## Pd4ZnAl [No. 31]
PET-MAD-S 1.6 (machine-learned potential) results
ΔHf: -0.67 eV/atom

## ordered Sn0.5Ge0.5Se2 [No. 10]
SevenNet-l3i5 (machine-learned potential) results
remark: doubtful: it includes the strain energy of another functional's geometry
ΔHf: -0.21 eV/atom

## Ti2RuOs [No. 225]
PBEsol results
ΔHf: -0.74 eV/atom

## 3R-MoTe2 [No. 160]
LDA results
ΔHf: -0.31 eV/atom
experimental value: MoTe2 (P21/m): formation enthalpy -0.2902 eV/atom (powder, 298.15 K, quoted from O'Hare and Hope)

## Na5InS4 [P21/m]
r²SCAN+D3(BJ) results
remark: doubtful: it includes the strain energy of another functional's geometry
ΔHf: -1.30 eV/atom

## ordered In0.5Ga0.5N [No. 160]
PET-OMat-S+D3(BJ) (machine-learned potential) results
ΔHf: -0.26 eV/atom

## Ge2Si [No. 12]
PET-OMat-S (machine-learned potential) results
ΔHf: 0.01 eV/atom

## NaPd2O3 [No. 166]
PBEsol results
remark: doubtful: it includes the strain energy of another functional's geometry
ΔHf: -0.78 eV/atom

## Ba2GeSe2S2 [P21/m]
RPBE results
remark: doubtful: it includes the strain energy of another functional's geometry
ΔHf: -1.33 eV/atom

## Na4Li2ZnGa2 [No. 8]
PBEsol results
ΔHf: -0.01 eV/atom

## HfSi2N4 [No. 9]
PET-MAD-S 1.6 (machine-learned potential) results
ΔHf: -1.31 eV/atom

## Zr4Ru2N [No. 227]
r2SCAN results
ΔHf: -0.97 eV/atom

## B1 CaO
MACE-MPA-0 (machine-learned potential) results
ΔHf: -3.10 eV/atom
experimental value: formation enthalpy -635.09 kJ/mol (lime, 298 K, calorimetry)

## Li3AlGa2O6 [No. 12]
PBEsol results
ΔHf: -2.15 eV/atom

## CdSb [No. 61]
MACE-MPA-0+D3(BJ) (machine-learned potential) results
ΔHf: 0.00 eV/atom
experimental value: formation enthalpy -15.1 kJ/mol (298 K)

## In3GaSe2S4 [P1]
PBE results
ΔHf: -0.47 eV/atom

## tetragonal YPO4
r2SCAN results
ΔHf: -3.31 eV/atom

## GaAlO3 [R3c]
LDA results
remark: doubtful: it includes the strain energy of another functional's geometry
ΔHf: -2.87 eV/atom

## Co3Cu [P-6m2]
PBEsol results
ΔHf: 0.07 eV/atom

## MgCdSn2Si4O12 [C2]
r²SCAN+D3(BJ) results
remark: doubtful: it includes the strain energy of another functional's geometry
ΔHf: -2.54 eV/atom

## FePdSn4 [No. 97]
PBE results
remark: doubtful: it includes the strain energy of another functional's geometry
ΔHf: -0.13 eV/atom

## Ga6As2PSb3 [No. 157]
PBE results
ΔHf: -0.21 eV/atom

## Co2PtNi2 [No. 160]
MACE-MPA-0 (machine-learned potential) results
ΔHf: 0.03 eV/atom

## Na3LiH4 [Pm-3m]
PET-MAD-S 1.6+D3(BJ) (machine-learned potential) results
ΔHf: -0.30 eV/atom

## SnSi2 [No. 119]
r2SCAN results
ΔHf: 0.15 eV/atom

## rhombohedral Bi2Se3 [No. 166]
PBE+D3(BJ)+SOC results
remark: doubtful: it includes the strain energy of another functional's geometry
ΔHf: -0.33 eV/atom
experimental value: formation enthalpy -140.2 kJ/mol

## Li4TaBiNb2O12 [No. 146]
PBEsol results
ΔHf: -2.31 eV/atom

## Nb3Mo3C5N [No. 157]
SevenNet-l3i5 (machine-learned potential) results
ΔHf: -0.07 eV/atom

## PdTaNbS6 [No. 8]
rev-vdW-DF2 results
remark: doubtful: it includes the strain energy of another functional's geometry
ΔHf: -1.01 eV/atom

## Hf4Ti3IrSi8 [No. 6]
PBEsol results
ΔHf: -0.77 eV/atom

## rutile HfO2 [No. 136]
revPBE results
remark: doubtful: it includes the strain energy of another functional's geometry
ΔHf: -3.38 eV/atom
experimental value: HfO2 (monoclinic, P21/c): formation enthalpy -1144.7 kJ/mol (298 K)

## ordered Sn0.5Si2.5C [No. 8]
r²SCAN+rVV10 results
remark: doubtful: it includes the strain energy of another functional's geometry
ΔHf: 0.23 eV/atom